DFT results

We ran PBEsol on Sm-type Li and found that its DOS within ~0.4 eV of E_F is 0.449 states/eV per atom.
When the point defect Li_i^0 in Sn2Si4C5Ge (Pm, #6) (24-atom supercell) is calculated with r²SCAN, the DOS within ~0.4 eV of E_F is 0.102 states/eV per atom.
We ran PBE on the point defect V_N^0 in Zr3CN2 (P-3m1, #164) (24-atom supercell) and found that its DOS within ~0.4 eV of E_F is 0.291 states/eV per atom.
We ran PBEsol on a vanadium substitutional on rhenium in cubic ReO3 (Pm-3m, #221) (1 in every 8 substituted) and found that its DOS within ~0.4 eV of E_F is 0.226 states/eV per atom.
When the point defect V_Ge^0 (site 5 of 7) in SiGe7 (Cm, #8) (32-atom supercell) is calculated with LDA, the DOS within ~0.4 eV of E_F is 0.154 states/eV per atom.
We ran PBE on the point defect Nb_Ta (site 2 of 3) in hafnium tantalum carbide HfTa2C3 (P2/m, #10) (25% Nb-doped) and found that its DOS within ~0.4 eV of E_F is 0.289 states/eV per atom.
We ran r²SCAN on a neutral Cd vacancy (11-fold site) in Au5Cd8 (I-43m) (26-atom cell) (remark: doubtful) and found that its DOS within ~0.4 eV of E_F is 0.289 states/eV per atom.
When MnRhAs (P-62m) is measured, the ordered moment is 3.55 μB (for Mn, roughly, at 6 K, by neutron diffraction). We ran SCAN on the manganese rhodium arsenide MnRhAs (P-62m, #189) and found that its DOS within ~0.4 eV of E_F is 0.507 states/eV per atom, its spin polarization ratio near the Fermi energy is -22.50 % and its largest on-site spin moment is 3.734 Bohr magnetons.
When Sc16Al15Au intermetallic (Fm-3m, #225) is calculated with PBE, the DOS within ~0.4 eV of E_F is 0.583 states/eV per atom.
When La2FeCoSi2 (P-4m2) is calculated with r²SCAN, the DOS within ~0.4 eV of E_F is 0.507 states/eV per atom.
We ran revPBE on the point defect V_Mg^0 (site 1 of 2) in Mg6LuSc intermetallic (P-6m2, #187) (24-atom supercell) and found that its DOS within ~0.4 eV of E_F is 0.796 states/eV per atom.
When Pt4Se4Te3S (P3m1, #156) is calculated with PBE+D3(BJ), the DOS within ~0.4 eV of E_F is 0.312 states/eV per atom and the PtSeTe–PtSeS mixing energy (P3m1 endmembers as reference) is 14.66 meV per atom.
When the zirconium tantalum carbide ZrTaC2 (R-3m, #166) is calculated with PBEsol, the DOS within ~0.4 eV of E_F is 0.275 states/eV per atom.
When HfNbS4 (P-3m1) is calculated with optB86b-vdW, the DOS within ~0.4 eV of E_F is 0.344 states/eV per atom.
When a neutral H interstitial in L12 NbRu3 (Pm-3m) (32-atom cell) is calculated with PBE, the DOS within ~0.4 eV of E_F is 1.058 states/eV per atom.
When the point defect Cd_In (3-fold site) in In2NAs (R3m, #160) (doped with 12.5% cadmium, biaxially strained by -2% in the ordered crystal's own (0001) plane) is calculated with r²SCAN+SOC, the DOS within ~0.4 eV of E_F is 0.158 states/eV per atom.
We ran PBE+D3(BJ) on a neutral S vacancy (2-fold site) in P4S3Se3 (Cm) (30-atom cell) and found that its DOS within ~0.4 eV of E_F is 0.238 states/eV per atom.
We ran optB88-vdW on the point defect La_Ca in calcium indium silicide CaIn2Si2 (P4mm, #99) (25% La-doped) and found that its DOS within ~0.4 eV of E_F is 0.219 states/eV per atom.
When Zr3Mn2Ga6 intermetallic (Pmmn, #59) is calculated with PBEsol, the DOS within ~0.4 eV of E_F is 0.533 states/eV per atom, the spin polarization ratio near the Fermi energy is 1.37 % and the largest on-site spin moment is 2.032 Bohr magnetons.
When Ta substituting for Nb in HfZrNbN3 (Imm2) (20% Ta) is calculated with LDA, the DOS within ~0.4 eV of E_F is 0.335 states/eV per atom.
When a neutral Si vacancy (site 2 of 11) in Si11C (Cm) (36-atom cell) is calculated with r²SCAN, the DOS within ~0.4 eV of E_F is 0.115 states/eV per atom.
We ran PBEsol on rock-salt SnAs (Fm-3m) (remark: doubtful) and found that its DOS within ~0.4 eV of E_F is 0.356 states/eV per atom.
We ran r²SCAN on the point defect Ga_Si (site 2 of 3) in Pt2Pd2GeSi3 (Pm, #6) (16.7% Ga-doped) and found that its DOS within ~0.4 eV of E_F is 0.230 states/eV per atom.
We ran rVV10 on the point defect V_Se^0 (site 5 of 7) in Hf3TaSe7Te (P3m1, #156) (36-atom supercell) and found that its DOS within ~0.4 eV of E_F is 0.426 states/eV per atom.
We ran rSCAN on Hf2Zr2CN2 (R3m, #160) and found that its DOS within ~0.4 eV of E_F is 0.406 states/eV per atom.
When the cobalt nickel silicide CoNi4Si10 (Immm, #71) is calculated with PBE (remark: doubtful: the average over energy may be far from the value at the Fermi level itself, and can even change the other way), the DOS within ~0.4 eV of E_F is 0.238 states/eV per atom.
When NbWMoSi6 (Imm2) is calculated with LAK, the DOS within ~0.4 eV of E_F is 0.218 states/eV per atom.
When the point defect Sb_Se (next to 3 Zr) in ZrPtS2Se2 (P-3m1, #164) (1 in every 16 substituted) is calculated with LDA, the DOS within ~0.4 eV of E_F is 0.196 states/eV per atom.
We ran PBEsol on V substituting for Mo in TaNbMo2Al12 (Pmmm) (1 in 4) (remark: doubtful: the cells may differ in a second way, such as a distortion that only some of them made, so their differences needn't come from the stated change) and found that its DOS within ~0.4 eV of E_F is 0.341 states/eV per atom.
When the point defect Ta_Nb (next to 2 C and 4 N) in Ti3Nb2CN4 (Cm, #8) (25% Ta-doped) is calculated with vdW-DF-cx, the DOS within ~0.4 eV of E_F is 0.395 states/eV per atom.
When the point defect Zr_Hf (next to 4 C and 2 N) in TiHfCN (P4mm, #99) (12.5% Zr-doped) is calculated with PBEsol, the DOS within ~0.4 eV of E_F is 0.257 states/eV per atom.
We ran rev-vdW-DF2 on a neutral Si vacancy in ZrCuSiAs (P4/nmm) (32-atom cell) and found that its DOS within ~0.4 eV of E_F is 0.216 states/eV per atom.